crystal, symmetry, system, method, remark, result, experimental value
monoclinic CdZn₅O₆, Cm, "neutral missing oxygen atom (site 6 of 6), 24-atom cell, μi = μi(pure element)", DFT-r2SCAN, -, defect formation energy 4.35 eV, -
MgCrGaS4, Imma, "neutral Ga-on-Cr antisite, 28-atom cell", DFT-PBEsol, -, computed widest gap in the density of states around EF 0.530 eV; computed E_LUMO − E_HOMO 0.530 eV, -
C15 TaV2, Fd-3m, "In substituting for V, 1 in 16", DFT-PBEsol, -, substitution energy E_sub 0.64 eV, -
Cu3NbS3Se, R3m, "Co substituting for Cu, 1 in 12", TM, -, net spin magnetisation per cell 2 μB; highest spin magnetic moment among all atomic sites 1.748 μB, -
monoclinic Hf₄Zr₂CN₅, C2/m, "neutral missing hafnium atom, 36-atom cell, μi = μi(pure element)", r2SCAN+SOC, doubtful: it includes the strain energy of another functional's geometry, defect formation energy 2.62 eV, -
orthorhombic V₃W₃Mo₂, Immm, "(010) surface plane, thickness t = 10.9 Å", vdW-DF3-opt2, doubtful: it includes the strain energy of another functional's geometry, surface energy 3.26 J/m^2, -
In₃GaSe₃S, -, 2D slab, DFT (LDA), -, electron affinity χ 4.78 eV, -
tetragonal HoAu₂, I4/mmm, -, PBEsol+SOC, -, magnetic moment 1.19 μB/atom, -
tetragonal AuAg₂S₂, I4/mmm, "(101) surface plane, thickness t = 10.8 Å", r2SCAN+SOC, -, electronic density of states near the Fermi level (within about 0.2 eV) 0.286 states/eV per atom, -
Fe2IrRh6, C2/m, "(001) surface, 12.9 Å film", DFT-r2SCAN, -, mean NN distance 2.622 Å; slab thickness d between the centres of the outermost atoms 10.90 Å; shortest nearest-neighbor distance 2.584 Å, -
LuLi3Ag2, C2/m, -, DFT-r2SCAN, -, ρ_calc 5.954 g/cm³; mean NN distance 2.802 Å; lattice parameter c 6.888 Å; lattice angle β of the conventional cell 109.6 deg; avg. distance from Li to its 12 NNs 3.051 Å, -
orthorhombic tungsten tetraboride, Immm, -, DFT-r2SCAN, -, ρ_calc 8.836 g/cm³; mean NN distance 1.871 Å; a-axis length 2.974 Å; unit-cell edge length b 4.971 Å; lattice parameter c 5.774 Å; avg. distance from W to its 12 NNs 2.282 Å, WB4 (P63/mmc): density = 10.158 g/cm³
AgSn2As3, Cc, -, DFT-PBEsol, -, atomic volume 27.3 Å³/atom, -
Ir3Cu4Al3, P2/m, "(100) surface, 22.5 Å film", r2SCAN+SOC, doubtful: it includes the strain energy of another functional's geometry, surface energy 1.93 J/m^2, -
Sb2Se2S, C2/m, -, HSE06+D3(BJ), -, computed band gap 0.29 eV, "Sb2Se2S (alloy, Pnma): band gap = 1.25 eV (nanostructure, optical absorption)"
hexagonal EuCuSb, P6₃/mmc, -, WC, -, highest spin magnetic moment among all atomic sites 6.693 μB, -
Ta2CrSe6, C2/m, -, rVV10, -, average layer-to-layer distance 6.358 Å, -
rhombohedral Mn₂InTaO₆, R3, "neutral manganese on the indium site, 40-atom supercell", DFT-HSE06, doubtful, computed widest gap in the density of states around EF 2.036 eV, -
orthorhombic Sr₃CaPd₄Ag₄, Pmm2, -, PET-OMat-S (machine-learned potential), -, bulk modulus B 64 GPa, -
Ca2AgSi3, Fmmm, -, r2SCAN+SOC, -, electronic density of states near the Fermi level (within about 0.4 eV) 0.191 states/eV per atom, -
MnPdP, P4/nmm, "neutral Mn vacancy, 24-atom cell", DFT-PBEsol, -, electronic density of states near the Fermi level (within about 0.4 eV) 0.592 states/eV per atom; spin polarization P close to the Fermi level -27.80 %; net spin magnetisation per cell 11.35 μB; highest spin magnetic moment among all atomic sites 1.679 μB, -
Co2AgSn4, R-3m, "(0001) surface, 9.0 Å film", DFT (LDA), doubtful, electronic density of states near the Fermi level (within about 0.2 eV) 0.673 states/eV per atom, -
Cs2HfCl4Br2, C2/m, "(100) surface, 6.4 Å film", DFT-HSE06, -, mean NN distance 2.733 Å; slab thickness d between the centres of the outermost atoms 4.241 Å; shortest nearest-neighbor distance 2.469 Å, -
orthorhombic Ag₂Au₆Al, Immm, -, AM05, -, electronic density of states near the Fermi level (within about 0.4 eV) 0.314 states/eV per atom, -
hexagonal TaRuCo, P6₃/mmc, "(101̄0) surface plane, thickness t = 3.6 Å", DFT-PBEsol, -, surface energy 2.94 J/m^2, -
hexagonal Zr₅Ge₃O, P6₃/mcm, "neutral missing oxygen atom, 36-atom cell, μi = μi(pure element)", DFT-HSE06, doubtful: it includes the strain energy of another functional's geometry, defect formation energy 4.93 eV, -
tetragonal Ti₄IrAu, P4/mmm, -, HSEsol, -, electronic density of states near the Fermi level (within about 0.2 eV) 0.328 states/eV per atom, -
orthorhombic Ta₃Mo, Pmma, "(001) surface plane, thickness t = 9.2 Å", DFT-HSE06, doubtful: it includes the strain energy of another functional's geometry, surface energy 2.73 J/m^2, -
tetragonal ScFeSi, P4/nmm, "neutral missing silicon atom, 24-atom supercell", DFT-r2SCAN, doubtful, electronic density of states near the Fermi level (within about 0.4 eV) 0.706 states/eV per atom; spin polarization P close to the Fermi level -8.95 %; net spin magnetisation per cell 6.14 μB; highest spin magnetic moment among all atomic sites 2.325 μB, -
orthorhombic Ba₃SiI₂, Fddd, -, DFT-PBEsol, -, atomic volume 41.9 Å³/atom, volume = 43.50 Å³/atom (diffraction)
monoclinic Ba₂PbZr₃O₉, C2, -, DFT-r2SCAN, doubtful, hole effective mass mh* harmonically averaged over directions 1.459 mₑ, -
BaMg, -, "thin (101)-oriented layer, thickness ≈ 12 Å, La substituted for the outermost Ba", HSEsol+SOC, -, work function φ 3.27 eV, -